How well do first-principles methods describe PrTa3O9 (P21/m)?

### Volume
| source | value | notes |
|---|---|---|
| r2SCAN meta-GGA | 13 Å³/atom | calculated |
| expt. | 12.88 Å³/atom | diffraction |